{"formula": "BaPtCdSn2", "sg": "Imm2", "xc": "DFT (PBEsol)", "E_f [eV per atom]": -0.6}
{"formula": "GeCdSn2SbAs3", "sg": "Cm", "xc": "HSE06 hybrid DFT", "remark": "doubtful: it includes the strain energy of another functional's geometry", "E_f [eV per atom]": 0.0}
{"formula": "In2Ga5As6Sb", "sg": "R3m", "xc": "DFT-LDA", "remark": "doubtful: it includes the strain energy of another functional's geometry", "E_f [eV per atom]": -0.2}
{"formula": "Cd2HgSTe2", "sg": "Cm", "xc": "DFT (PBEsol)", "E_f [eV per atom]": -0.4}
{"formula": "Ti2Pt2Cu2InAl", "sg": "P-4m2", "xc": "vdW-DF2", "E_f [eV per atom]": -0.5}
{"formula": "LiIn2AsTe2", "sg": "I-4m2", "xc": "BEEF-vdW", "E_f [eV per atom]": -0.5}
{"formula": "Fe5Ge", "sg": "P-3m1", "xc": "DFT (PBEsol)", "E_f [eV per atom]": -0.1}
{"formula": "LaRhSi3", "sg": "I4mm", "xc": "r²SCAN-L", "E_f [eV per atom]": -0.8}
{"formula": "GeSn8C", "sg": "R3m", "xc": "r2SCAN meta-GGA", "E_f [eV per atom]": 0.4}
{"formula": "GaAl2As3", "sg": "P3m1", "xc": "rSCAN", "remark": "doubtful: it includes the strain energy of another functional's geometry", "E_f [eV per atom]": -0.6}
{"formula": "Ge2BiAsTe5", "sg": "Cm", "xc": "LAK", "remark": "doubtful: it includes the strain energy of another functional's geometry", "E_f [eV per atom]": 0.1}
{"formula": "HfZr5As8", "sg": "I-4", "xc": "r²SCAN+SOC", "E_f [eV per atom]": -1.1}
{"formula": "InSe", "sg": "Pnnm", "measured": "InSe (R3m): formation enthalpy -118 kJ/mol (at 298 K)", "xc": "HSE06 hybrid DFT", "remark": "doubtful: it includes the strain energy of another functional's geometry", "E_f [eV per atom]": -0.6}
{"formula": "Al4NAs2P", "sg": "R3m", "xc": "MS-B86bl", "E_f [eV per atom]": -0.5}
{"formula": "HfMoCo4", "sg": "F-43m", "xc": "SevenNet-l3i5 (machine-learned potential)", "E_f [eV per atom]": -0.2}
{"formula": "Cu5SbTe2", "sg": "I4/mmm", "xc": "DFT-LDA", "remark": "doubtful: it includes the strain energy of another functional's geometry", "E_f [eV per atom]": 0.1}
{"formula": "VRuGe", "sg": "P-6m2", "xc": "HSE06 hybrid DFT", "E_f [eV per atom]": -0.3}
{"formula": "Pt2InSn", "sg": "P4/mmm", "xc": "DFT (PBEsol)", "E_f [eV per atom]": -0.3}
{"formula": "Sr2PtNi3", "sg": "R-3m", "xc": "MACE-MPA-0 (machine-learned potential)", "E_f [eV per atom]": -0.3}
{"formula": "ScRh3", "sg": "P63/mmc", "measured": "ScRh3 (Pm-3m): formation enthalpy -207 kJ/mol, or -0.536 eV per atom (give or take 0.015, by direct synthesis calorimetry)", "xc": "MACE-MPA-0 (machine-learned potential)", "E_f [eV per atom]": -0.6}
{"formula": "Ag7Cu", "sg": "Fm-3m", "xc": "HSE06 hybrid DFT", "remark": "doubtful: it includes the strain energy of another functional's geometry", "E_f [eV per atom]": 0.0}
{"formula": "NiNbTe", "sg": "P3m1", "xc": "rVV10", "E_f [eV per atom]": 0.1}
{"formula": "SrMgPd2", "sg": "R-3m", "xc": "HSE06 hybrid DFT", "E_f [eV per atom]": -0.7}
{"formula": "PtZnAgSb", "sg": "F-43m", "xc": "DFT (PBEsol)", "E_f [eV per atom]": 0.0}
{"formula": "Ni2TaPO7", "sg": "Cm", "xc": "r²SCAN+rVV10", "remark": "not the ground state", "E_f [eV per atom]": -2.2}
{"formula": "ZrTi2N3", "sg": "P4/mmm", "xc": "vdW-DF3-opt1", "E_f [eV per atom]": -2.0}
{"formula": "MgCdV2O7", "sg": "C2", "xc": "SCAN", "remark": "doubtful: it includes the strain energy of another functional's geometry", "E_f [eV per atom]": -2.5}
{"formula": "SrYAl3Ga", "sg": "R3m", "xc": "r²SCAN+D3(BJ)", "E_f [eV per atom]": -0.4}
{"formula": "KLi2F3", "sg": "I4/mmm", "xc": "r²SCAN+D3(BJ)", "E_f [eV per atom]": -3.1}
{"formula": "Sr3InO", "sg": "Pm-3m", "xc": "BEEF-vdW", "E_f [eV per atom]": -1.3}
{"formula": "Ba2AlAu", "sg": "P3m1", "xc": "SG4", "remark": "doubtful: it includes the strain energy of another functional's geometry", "E_f [eV per atom]": -0.3}
{"formula": "RhAsTe", "sg": "P213", "xc": "DFT (PBEsol)", "E_f [eV per atom]": -0.5}